DFT results

[r2SCAN+rVV10] LiBaAs in P6̄m2: average on-site force constant of Li = 49 N/m, average on-site force constant of Ba = 60 N/m, average on-site force constant of As = 68 N/m
[r2SCAN] V₂S₃ in P1̄, 300 K: frequency ω at which the normalized cumulative κ_L reaches 50% = 55 cm-1, frequency ω at which the normalized cumulative κ_L reaches 90% = 171 cm-1
[r2SCAN] Ba₃TeO₆ in P2₁/c: optical permittivity ε_opt = 3.70, ionic dielectric constant ε_ion = 12.4, RI = 1.92, optical birefringence = 0.018, below-gap reflectance = 0.100, electronic dipole polarizability = 19.3 Å³ per formula unit
[r2SCAN+rVV10] Na8UO6 in R-3, at 300 K: median speed of heat-carrying phonons along the highest-κ direction = 2.3 km/s, median phonon scattering time for heat-carrying modes in the direction of best heat conduction = 13 ps
[PBEsol+U] GeTa₃(PO₄)₆ in R3: band center of the strongest IR absorption = 933 cm-1, infrared intensity I_IR of the strongest IR-active phonon = 9862 km/mol, total IR intensity = 44378 km/mol, max. polar LO freq. = 1230 cm-1
[r2SCAN] SnGeMoO₆ in P4₂nm: average on-site force constant of Sn = 406 N/m, average on-site force constant of Ge = 348 N/m, average on-site force constant of Mo = 455 N/m, average on-site force constant of O = 238 N/m
[r2SCAN] ZnTiN₂ in I4̄2d: average energy of the polar longitudinal-optic modes = 87 meV
[r2SCAN+U] CoF₂ in P4₂/mnm: average on-site force constant of Co = 210 N/m, average on-site force constant of F = 116 N/m
[r2SCAN] Ba₂Zn₂P₂O in C2/m, 300 K: lattice thermal conductivity along the a axis within a single 100 nm grain = 1.9 W/m·K, intragrain lattice thermal conductivity along b for a grain size of 100 nm = 2.6 W/m·K, c-axis κ_ph within one 100 nm crystallite = 1.6 W/m·K
[r2SCAN] orthorhombic GeS in Pnma: average electronic dielectric constant = 10.60, average static dielectric constant = 17.8, average polar phonon energy = 37 meV, average phonon energy ⟨ħω⟩ = 23 meV; vs lab value: electronic permittivity 14.8 (along c), static permittivity 25.1 (along c)
[r2SCAN] VSbO4 in I41md: average on-site force constant of V = 316 N/m, average on-site force constant of Sb = 527 N/m, average on-site force constant of O = 237 N/m
[r2SCAN+rVV10] Li2(N2H4)(BH4)2 in P212121: average on-site force constant of Li = 51 N/m, average on-site force constant of B = 501 N/m, average on-site force constant of N = 743 N/m, average on-site force constant of H = 186 N/m